Computed values

Compound & Space group & Case & Functional & Remark & net spin moment [μB/atom] & measured \\
\hline
Ta-W-Co compound TaW$_{6}$Co & P4/mmm & - & r²SCAN+rVV10 & - & 0.26 & - \\
KTiF2Cl2 & P4/mmm & - & r2SCAN & - & 0.17 & - \\
Sm2CrMoO8 & I-4m2 & +1.5% uniaxial strain along [001] & r2SCAN & - & 1.00 & - \\
Mn-Pt-Ni compound MnPt$_{3}$Ni$_{4}$ & P4/mmm & +0.5% isotropic strain within the (001) plane & PBEsol & not the ground state & 0.81 & - \\
CrS (chromium monosulfide) & P6$_{3}$/mmc & - & PBEsol+SOC & not the ground state & 1.18 & - \\
Co-Au-In compound CoAu$_{6}$In$_{2}$ & C2/m & - & PBEsol & - & 0.16 & - \\
titanium manganese oxide (TiMnO$_{4}$) & P2$_{1}$/c & (001) plane strained biaxially by +2%, remaining dimensions unchanged & HSE06 & - & 0.00 & - \\
Y-Co compound YCo$_{5}$ & P6/mmm & [11$\bar{2}$0] axis strained uniaxially by -2% & AM05 & - & 1.13 & unstrained YCo5 (P6/mmm): saturation moment per atom = 1.38 μB \\
La2NiGaO6 & C2/m & spins alternating (001) planes & PBEsol & - & 0.00 & - \\
Ti-Sn compound Ti$_{3}$Sn & Pm$\bar{3}$m & with the lattice vectors of Sc$_{3}$Sn & PBEsol & - & 0.00 & - \\
uranium cobalt silicide (UCo$_{2}$Si$_{2}$) & P4/nmm & - & PBEsol+SOC & - & 0.03 & - \\
Fe-Ni compound FeNi$_{3}$ & P4/mmm & - & PBEsol+SOC & not the ground state & 0.08 & FeNi3 (Pm-3m): saturation moment per atom = 1.183 μB (magnetic induction) \\
CrVHfN3 & P3m1 & - & SOGGA11 & - & 0.38 & - \\
V-Fe-Ir-Ni compound VFeIrNi & Pmmm & (001) plane strained biaxially by +1%, remaining dimensions unchanged & optB86b-vdW & doubtful & 0.40 & - \\
Al-Co-Cu compound AlCo$_{2}$Cu$_{5}$ & C2/m & - & PBEsol & - & 0.22 & - \\
Mn-Pt-Au compound Mn$_{2}$Pt$_{3}$Au$_{3}$ & Pmmm & - & LDA & - & 1.14 & - \\